Computed values

crystal & symmetry & system & theory & remark & result & expt. \\
\hline
CaCu5-type GdCo5 & - & La_Gd, 1 in 6 & GGA-PBEsol & not the ground state & substitutional energy 0.43 eV & - \\
Li4NH(001) surface & I4_1/a & 12.3 Å film & PBE0@PBE & - & calculated band gap 2.58 eV & - \\
InGaSb2 & P3m1 & neutral Sb-on-In antisite, 36-atom cell & PBE+D3 & doubtful & net spin magnetization integrated over the cell 0.241 μB; largest atomic spin magnetic moment 0.059 μB & - \\
rock-salt InTe(001) surface & - & 15.7 Å film & GGA-PBE & - & WF 4.46 eV & - \\
SnSb & P4/mmm & - & GGA-PBE & - & mean atomic volume 29.5 Å^3/atom & SnSb (Fm-3m): volume = 28.79 Å³/atom (diffraction) \\
CrSBr & Pmmn & ultrathin sheet, 1 layer & DFT-LDA & - & ionisation energy 5.73 eV & - \\
SrAl4 & I4/mmm & Ba_Sr, 1 in 5 & RPBE & - & N(E) within ~0.4 eV of E_F 0.284 states/eV per atom & - \\
MoSeS & C2/m & Cl_S (site 2 of 2), 1 in 8 & GGA-PBE & doubtful: it includes the strain energy of another functional's geometry & substitutional energy 1.20 eV & - \\
tetragonal WSi2 & I4/mmm & Al substituting for Si, 1 in 18 & GGA-PBE & doubtful: it includes the strain energy of another functional's geometry & substitutional energy 0.13 eV & - \\
Nb2C(11-20) surface & P-3m1 & 6.3 Å film & GGA-PBE & - & mean nearest-neighbour (NN) spacing 2.111 Å; film thickness measured between the outermost atomic centers 4.575 Å; shortest interatomic distance 2.072 Å & - \\
Ba2GeSe2S2 & P21/m & - & r²SCAN & - & volumetric mass density 4.551 g/cm3; mean nearest-neighbour (NN) spacing 2.522 Å; lattice constant a 6.799 Å; b 7.114 Å; c 9.103 Å; lattice angle β of the conventional cell 109.4 deg & - \\
Al4As2PSb & Pm & - & SCAN & - & electron effective mass 0.29 m0 & - \\
ordered Hf0.5Zr0.5 & P-6m2 & - & optB88-vdW & - & N(E) within ~0.4 eV of E_F 1.000 states/eV per atom & - \\
SrAgAs & P6_3/mmc & neutral H_i, 24-atom cell, from the pure elements & r²SCAN & doubtful & E_f 0.82 eV & - \\
ordered Cd0.5Mg0.5Te(11-20) surface & P3m1 & 6.9 Å film & GGA-PBEsol & - & surface energy per unit area 0.31 J/m² & - \\
TiWRh2 & P4/mmm & - & GGA-PBEsol & - & N(E) within ~0.2 eV of E_F 0.870 states/eV per atom; mean carrier speed at the Fermi energy 3.920 10⁵ m/s & - \\